## Li2O (Pn-3m)
GGA-PBEsol results
theoretical Eg^dir: 3.319 eV

## Ga5Al2SbAs6 (R3m), under 4 GPa
MACE-MPA-0 (machine-learned potential) results
mean atomic volume: 23.2 Å³/atom

## RbBe2BO3F2 (R32), same cell size and shape as CsBe2BO3F2
GGA-PBE results
nearest-neighbor distance averaged over all atoms: 1.645 Å
Rb-site bond length averaged over the 6 nearest neighbours: 2.999 Å

## FeNi (Pm-3m)
GGA-PBE results
mean atomic volume: 11.6 Å³/atom
observed: FeNi (P4/mmm): volume 11.49 Å³/atom (diffraction)

## KLaSn2O6 (P4/mmm), uniaxial strain ε = -1% along [001]
GGA-PBEsol results
mean atomic volume: 13.4 Å³/atom

## Pb2SnTaO6 (P4/mmm)
GGA-PBEsol results
ρ: 9.870 g cm⁻³
nearest-neighbor distance averaged over all atoms: 2.179 Å
unit-cell parameter a: 4.079 Å
c-axis length: 8.191 Å
Sn-site bond length averaged over the 6 nearest neighbours: 2.069 Å

## MgCr4Te8 (R-3m)
GGA-PBE results
ρ: 5.875 g cm⁻³
nearest-neighbor distance averaged over all atoms: 2.742 Å
unit-cell parameter a: 7.931 Å
c-axis length: 19.50 Å
first-shell ⟨d⟩ at the Te site: 2.766 Å

## GaAlO3 (R3c), under biaxial strain of -0.8% in the (0001) plane
GGA-PBE results
strain perpendicular to the (0001) plane: 0.475 %